| compound | symmetry | expt. | method | remark | result |
|---|---|---|---|---|---|
| KHPO3F | P2_1, monoclinic | - | r²SCAN | - | 11 component of the elastic stiffness tensor in Voigt notation 29.2 GPa; 12 component of the elastic stiffness tensor in Voigt notation 13.8 GPa; 13 component of the elastic stiffness tensor in Voigt notation 14.9 GPa; 22 component of the elastic stiffness tensor in Voigt notation 44.0 GPa; 23 component of the elastic stiffness tensor in Voigt notation 16.9 GPa; 33 component of the elastic stiffness tensor in Voigt notation 48.2 GPa |
| RhSbTe | Pca2_1, orthorhombic | - | r²SCAN | - | per-atom electron population of the occupied Rh(4d) states 8.4; occupied Rh 4d band centre relative to the VBM -2.51 eV; per-atom electron population of the occupied Sb(5s) states 1.7; occupied Sb 5s band centre relative to the VBM -9.18 eV; per-atom electron population of the occupied Sb(5p) states 3.1; occupied Sb 5p band centre relative to the VBM -3.10 eV |
| Pt3TiCa2Ge4 | P-4m2, tetragonal | - | r²SCAN | - | average Bader charge of Ca 1.44 e; average Bader charge of Ti 1.37 e; average Bader charge of Pt -1.31 e; average Bader charge of Ge -0.08 e |
| Ni3P2Se8 | P-3m1, trigonal | - | r2SCAN+rVV10 | - | shortest P–Se bond length 2.09 Å; shortest Ni–Se bond length 2.34 Å |
| CsCuPaSe3 | Cmcm | - | r2SCAN+rVV10 | - | average Bader charge of Cs 0.80 e; average Bader charge of Cu 0.33 e; average Bader charge of Pa 2.07 e; average Bader charge of Se -1.07 e |
| NaRbGeF6 | P312, trigonal | - | r²SCAN | - | m_e* 0.65 mₑ |
| SrN2I2 | C2/m, monoclinic | - | r2SCAN+rVV10 | - | volume 37.7 Å3/atom |
| ZnFeV | P3m1, trigonal | - | r²SCAN | - | interband ε_2 at 3 eV 17; interband ε_2 at 5 eV 6.5 |
| Co6W6C | Fd-3m, cubic | - | r²SCAN | - | plasma frequency ω_p 2.51 eV; RMS Fermi velocity 2.00 ×10⁵ m/s; ρλ 17.4 ×10⁻¹⁶ Ω m²; transport spin polarization P_t 12 % |
| MnWAs2 | Pmn2_1, orthorhombic | - | r²SCAN | - | Fermi-level DOS projected onto W 5d orbitals (per eV per W atom) 0.55; Fermi-level DOS projected onto Mn 3d orbitals (per eV per Mn atom) 0.26; Fermi-level DOS projected onto As 4s orbitals (per eV per As atom) 0.015; Fermi-level DOS projected onto As 4p orbitals (per eV per As atom) 0.10 |
| GaPt9Cr2 | P4/mmm, tetragonal | - | r²SCAN | - | magnetization M 0.50 μ_B/atom |
| Fe2YBa3O9 | P-3m1, trigonal | - | r2SCAN+U | - | shortest Fe–O bond length 1.88 Å; shortest Y–O bond length 2.21 Å; shortest Ba–O bond length 2.80 Å |
| CuNiSe4 | C2/m | - | r²SCAN | - | average Bader charge of Cu 0.48 e; average Bader charge of Ni 0.49 e; average Bader charge of Se -0.24 e |
| LaBe13 | Fm-3c | Debye temperature 950 K (roughly, from the low-temperature heat capacity, on a single crystal) | r²SCAN | metallic, and in good metals electrons carry most of the heat | bulk/shear modulus ratio 0.90; longitudinal wave speed c_L 9.39 km/s; transverse sound velocity 6.28 km/s; average sound speed v_avg 6.86 km/s; θ_Debye 946 K; minimal lattice thermal conductivity (k_min) 2.6 W m-1 K-1 |
| TlBa5I4 | I4/m | - | r2SCAN+rVV10 | - | CIELAB lightness 59; color coordinate a* -1; color parameter b* 14; metric chroma C*_ab 14 |
| TaB3 | C2/m, monoclinic | - | r²SCAN | - | average Bader charge of Ta 1.53 e; average Bader charge of B -0.51 e |
| EuC2 | C2/c, monoclinic | EuC2 (phase not stated): formation enthalpy -15 kcal/mol, or -0.217 eV/atom (298 K) | r²SCAN | - | ΔH_f -0.18 eV per atom |
| C7H10N2O | Pca2_1, orthorhombic | - | r2SCAN+rVV10 shifted to the HSE06 gap | - | long-wavelength refractive index 1.75; high-frequency relative permittivity 3.06; real refractive index (589 nm) 1.79; static electronic birefringence 0.223; Δn(589 nm) 0.260; V_d 22 |
| GaCoMg | Imma, orthorhombic | - | r²SCAN | - | width of the photon-energy range with hyperbolic dispersion 0.00 eV; average interband ε₂ between 800 and 2500 nm 30 |
| PbSrTe2 | P4/mmm, tetragonal | - | r2SCAN+rVV10 shifted to the HSE06 gap | - | ordinary refractive index at 589 nm 5.78; refractive index along the c axis at 589 nm 5.52 |
| Na2Co(SeO4)2·2H2O | P-1 | - | r2SCAN+U | - | m_e* at 7° from a 0.56 mₑ; electron effective mass at 26° from the b axis 0.61 mₑ; electron mass 14° off the ab-plane normal 0.63 mₑ |
| CoPd6Cu5 | Immm | - | r²SCAN | - | shortest Co–Pd bond length 2.58 Å; shortest Pd–Cu bond length 2.58 Å |
| Mo2MnO8 | P-1, triclinic | - | r2SCAN+U+rVV10 shifted to the HSE06 gap | - | n(589 nm) at 52° from c 2.21; refractive index at 589 nm in a direction 42° from the a axis 2.42; refractive index for 589 nm light polarised at an angle of 13° to the b-axis 2.54 |
| K3BS3O12 | Ibca, orthorhombic | - | r2SCAN shifted to the HSE06 gap | - | direct-transition absorption onset at α = 1 × 10⁴ cm⁻¹ 8.68 eV; calculated absorption threshold measured from the band-gap energy 1.38 eV; direct-transition absorption onset at α = 10 × 10⁴ cm⁻¹ 9.51 eV; α_dir(589 nm) 0.00 per μm; limiting efficiency of a 0.5-micrometre-thick solar cell based on the direct absorption spectrum 0.0 % |